First-principles data

- TbH3 (space group P-3c1): hybrid DFT (HSE06) (remark: 4f levels left out) calculated band gap 0.3 eV
- Lu4O5 (space group C2): DFT (r2SCAN) calculated band gap 0.6 eV
- C2 Mn1 N2 S2 (space group C2/m): r2SCAN+rVV10 calculated band gap 2.2 eV [experimental value: band gap 4.2 eV (powder, diffuse reflectance)]
- Bi2B9SeS8 (space group P-3m1): hybrid DFT (HSE06) calculated band gap 0.5 eV
- Fe3 O6 Po1 Sr2 (space group P4<sub>2</sub>/mmc): hybrid DFT (HSE06) calculated band gap 1.9 eV
- Ta1 Zn3 (space group Fm-3m), no spin: DFT (r2SCAN) calculated band gap 0.0 eV
- Al2 O7 Si2 (space group P-1): hybrid DFT (HSE06) calculated band gap 7.7 eV
- Cd1 Hg1 O2 (space group P2<sub>1</sub>/c): hybrid DFT (HSE06) calculated band gap 1.3 eV